formula; space group; system; functional; remark; highest zone-center phonon frequency [cm-1]; experimental value
VNbC2; P-6m2; -1% biaxial strain in the (0001) plane; PET-OMat-S (machine-learned potential); without LO-TO splitting; 651; -
SrFe2PbO6; P4/mmm; -; PET-OMat-S (machine-learned potential); without LO-TO splitting; 506; -
K2TaSbO6; P4/mmm; -; DFT (r2SCAN); without LO-TO splitting; 822; -
potarite (PdHg); P4/mmm; +4.5% biaxial strain in the (001) plane; DFT-PBE; without LO-TO splitting; 141; -
Na2LiF3; P-3m1; (0001) biaxial strain, ε = -1%; PET-OMAD-S (machine-learned potential); without LO-TO splitting; 504; -
Sc5AlN6; P2/m; -; PET-MAD-S 1.6 (machine-learned potential); without LO-TO splitting; 705; -
Ag3SBr; R3; constrained to the Ag3SI lattice; DFT-PBEsol; without LO-TO splitting; 249; -
hexagonal close-packed Ag; -; (10-10) biaxial strain, ε = +2.4%; DFT-PBEsol; without LO-TO splitting; 159; -
L12 LuAl3; -; +2% biaxial strain in (001), no Poisson relaxation; PET-OMAD-S (machine-learned potential); without LO-TO splitting; 250; -
K2OsMoO6; P4/mmm; -; PET-OMat-S (machine-learned potential); without LO-TO splitting; 648; -
rock-salt YSe; Fm-3m; -2.4% biaxial strain in the (001) plane; DFT-PBEsol; without LO-TO splitting; 245; -
Bi2Se2Te; -; 2D form, biaxial in-plane strain ε = -1%; DFT-PBE; without LO-TO splitting; 169; -
ordered Mg0.5Zn0.5O; P3m1; (0001) biaxial strain, ε = +1%; DFT-PBEsol; without LO-TO splitting; 526; -
CeB6; Pm-3m; +1% uniaxial deformation along [111], cell otherwise fixed; SevenNet-l3i5 (machine-learned potential); without LO-TO splitting; 1345; unstrained CeB6 (Pm-3m): highest zone-centre phonon = 1271 cm⁻¹ (single crystal, 300 K, Raman scattering)
NiFe; Pm-3m; -; SevenNet-0 (machine-learned potential); without LO-TO splitting; 275; -
SnSb; P4/mmm; -; DFT-PBE; without LO-TO splitting; 104; -
CuAu-ordered Ga0.5Al0.5N; -; -; PET-MAD-S 1.6 (machine-learned potential); without LO-TO splitting; 697; -
NaNiS2; C2/c; -; DFT-PBEsol; without LO-TO splitting; 353; -
fluorite-type SrCl2; -; -; DFT-PBEsol; without LO-TO splitting; 180; -
YIn2GaO6; R3; -; MACE-MPA-0 (machine-learned potential); without LO-TO splitting; 584; -
Pt2Fe3; Immm; -; MACE-MPA-0 (machine-learned potential); without LO-TO splitting; 201; -
Cu2InGaO4; P-3m1; -; r²SCAN+D3(BJ); without LO-TO splitting; 749; -
MoRe3; Pmm2; -; MACE-MPA-0 (machine-learned potential); without LO-TO splitting; 140; -
LaRu2Si2; I4/mmm; -; DFT-PBE; without LO-TO splitting; 384; -